{"formula": "TaAlF5", "sg": "Immm", "xc": "r2SCAN", "remark": "doubtful: a missing or small moment may come from starting with too little spin, or none", "energy of formation [eV/atom]": -2.68}
{"formula": "Pd2CuSn", "sg": "Pmmn", "xc": "PBEsol", "energy of formation [eV/atom]": -0.43}
{"formula": "Be2Zn5S7", "sg": "R3m", "xc": "PBEsol+D3(BJ)", "remark": "doubtful: it includes the strain energy of another functional's geometry", "energy of formation [eV/atom]": -0.90}
{"formula": "orthorhombic La₄AsPTe₂", "sg": "Pmm2", "case": "(001) plane strained biaxially by -3%", "xc": "optB88-vdW", "density of states within about 0.2 eV of the Fermi level [states/eV per atom]": 0.293}
{"formula": "orthorhombic BaEuAg₂Cu₂Ge₄", "sg": "C222", "xc": "HSEsol", "calculated band gap [eV]": 0.00}
{"formula": "C14H16Cu2N8S4", "sg": "P-1", "xc": "PBEsol+DMFT", "largest lasting moment of a d shell in the paramagnet [μB]": 0.112, "largest instantaneous moment of a d shell [μB]": 0.434}
{"formula": "orthorhombic CS₂", "sg": "Pbcn", "case": "at 1 GPa", "xc": "optB88-vdW", "volume [Å³/atom]": 23.4}
{"formula": "orthorhombic Co₅Ni", "sg": "Cmmm", "xc": "HSEsol", "calculated band gap [eV]": 0.00}
{"formula": "monoclinic C₁₄H₁₀N₂", "sg": "P2₁/c", "xc": "r2SCAN+D3(BJ)", "volume [Å³/atom]": 9.0, "experiment": "volume 9.51 Å³/atom (296 K, diffraction)"}
{"formula": "rhombohedral Au₅Sn", "sg": "R32", "case": "(112̄0) plane strained biaxially by -4.5%", "xc": "PET-MAD-S 1.6 (machine-learned potential)", "volume [Å³/atom]": 18.4, "experiment": "unstrained Au5Sn (R32): volume 17.88 Å³/atom (diffraction)"}
{"formula": "cubic Ru", "sg": "Fm3̄m", "xc": "HSE06", "calculated band gap [eV]": 0.00, "experiment": "Ru (phase not stated): band gap 0 eV (a metal, no gap)"}
{"formula": "rhombohedral Zr₂GaB", "sg": "R3̄m", "case": "(112̄0) plane strained biaxially by +1%", "xc": "r2SCAN+SOC", "volume [Å³/atom]": 17.9}
{"formula": "monoclinic HfSnS₄", "sg": "C2/m", "xc": "RPA@r2SCAN", "energy of formation [eV/atom]": -1.17}
{"formula": "trigonal HfW₂O₈", "sg": "P3̄m1", "case": "(0001) plane strained biaxially by -1%", "xc": "HSE06+D3(BJ)", "calculated band gap [eV]": 5.09}
{"formula": "orthorhombic HfMoWN₃", "sg": "Imm2", "case": "at 7.5 GPa", "xc": "PBEsol", "density of states within about 0.2 eV of the Fermi level [states/eV per atom]": 0.472}
{"formula": "monoclinic Sb₂SSeTe", "sg": "C2/m", "case": "under biaxial strain of -3% in the (100) plane, other dimensions fixed", "xc": "r2SCAN+D3(BJ)", "energy relative to the unstrained cell [meV/atom]": 19.35, "mean in-plane stress, positive in tension [GPa]": -3.875}
{"formula": "tetragonal HfTiZr₂Ta₄Ge₄", "sg": "P4mm", "case": "+2% strain applied along the [100] axis", "xc": "PET-MAD-S 1.6 (machine-learned potential)", "volume [Å³/atom]": 18.2}
{"formula": "Cs2PbTe2", "sg": "Ibam", "case": "+1.2% biaxial strain in the (001) plane", "xc": "PBEsol", "volume [Å³/atom]": 49.9}
{"formula": "tetragonal SrCa₃Mg₄", "sg": "P4/mmm", "xc": "HSE06", "density of states within about 0.2 eV of the Fermi level [states/eV per atom]": 0.787, "Poisson's ratio (Hill average)": 0.269, "longitudinal speed of sound in a polycrystal [km/s]": 4.606, "transverse speed of sound in a polycrystal [km/s]": 2.588, "elastic Debye temperature [K]": 266.9}
{"formula": "hexagonal GaAlSe₂", "sg": "P6̄m2", "case": "(0001) plane strained biaxially by -3%", "xc": "r2SCAN+D3(BJ)", "onset of strong absorption (10 per μm) [eV]": 3.116, "reflectance at 589 nm [%]": 23.76, "refractive index at 589 nm": 2.902, "extinction coefficient at 589 nm": 0.000, "refractive index at 193 nm": 2.054, "extinction coefficient at 193 nm": 2.256}
{"formula": "trigonal Cd₅ZnS₂Te₄", "sg": "P3m1", "xc": "PBEsol", "bulk modulus [GPa]": 47}
{"formula": "Hg6Se4TeS", "sg": "C222", "xc": "r2SCAN+rVV10", "remark": "doubtful: it includes the strain energy of another functional's geometry", "energy of formation [eV/atom]": -0.20}
{"formula": "rhombohedral TiZr₆Bi", "sg": "R3̄", "xc": "r2SCAN", "volume [Å³/atom]": 22.6}
{"formula": "tetragonal NpOSe", "sg": "P4/nmm", "case": "+2.4% strain along [100], no Poisson relaxation", "xc": "PBEsol", "largest spin moment on one atom [μB]": 3.199, "energy relative to the unstrained cell [meV/atom]": 5.788, "uniaxial stress, positive in tension [GPa]": 4.866}